First-principles data

chalcostibite CuSbS₂
functional: GGA-PBEsol
remark: without LO-TO splitting
top optical phonon: 343 cm⁻¹
experiment: CuSbS2 (orthorhombic chalcostibite, Pnma): highest zone-centre phonon = 332 cm⁻¹ (film, Raman spectroscopy)

In2Ga2NSb3 (space group P3m1), +1.2% shear strain between [11-20] and [0001]
functional: GGA-PBEsol
remark: without LO-TO splitting
top optical phonon: 500 cm⁻¹

CuAg₃Br₄Cl₄ (space group C2/m)
functional: DFT-LDA
remark: doubtful
energy of mixing from AgBrCl and CuBrCl in the P2/m structure: -0.944 meV/atom

Y₂S₃ (space group C2/m)
functional: GGA-PBEsol
remark: without LO-TO splitting
top optical phonon: 308 cm⁻¹

V₂Co₃Al (space group P4/mmm)
functional: PBEsol+DMFT
largest lasting moment of a d shell in the paramagnet: 0.941 μB
largest instantaneous moment of a d shell: 1.922 μB

PdSeO₄ (space group C2/c), in the PdSO₄ lattice
functional: GGA-PBEsol
mean distance to the nearest neighbour: 1.728 Å
mean distance from the Se site to its 4 nearest neighbours: 1.677 Å

Mg2ZnCd2S2Te3 (space group Cm)
functional: GGA-PBEsol
energy of formation: -0.7 eV per atom

In₂Te (space group C2/m), -3% biaxial strain parallel to (001)
functional: DFT-LDA
calculated band gap: 0.0 eV

ErNbAl₄ (space group F-43m)
functional: r²SCAN
energy of formation: -0.5 eV per atom

CsK₂Rb₂F₅ (space group C2/m), -2% axial strain in the [001] direction
functional: SCAN+rVV10
calculated band gap: 6.3 eV

Pt₃In (space group Cmmm)
functional: HISS
density of states within about 0.2 eV of the Fermi level: 0.336 states/eV per atom
mean Fermi velocity: 6.426 10⁵ m/s

Na₂SnGeCl₆ (space group R3), -0.5% axial strain in the [1-100] direction
functional: DFT-LDA
energy relative to the unstrained cell: 0.013 meV/atom
uniaxial stress, positive in tension: -0.041 GPa

TiZrSn₂As₂ (space group P4mm)
functional: r²SCAN
density: 6.988 g/cm³
mean distance to the nearest neighbour: 2.744 Å
lattice constant a: 3.884 Å
lattice constant c: 8.290 Å
mean distance from the As site to its 5 nearest neighbours: 2.826 Å

Mn₂CoSn (space group F-43m), -1% biaxial strain parallel to (111)
functional: optB88-vdW
density of states within about 0.2 eV of the Fermi level: 1.402 states/eV per atom
mean Fermi velocity: 2.030 10⁵ m/s

SnCl3 (space group C2/m), at 8 GPa
functional: r²SCAN+D3(BJ)
remark: doubtful: the cells may differ in a second way, such as a distortion that only some of them made, so their differences needn't come from the stated change
lowest optical phonon at the zone centre (negative if imaginary): -34.14 cm⁻¹

KIrTe₂ (space group P-3m1)
functional: HISS
calculated band gap: 1.9 eV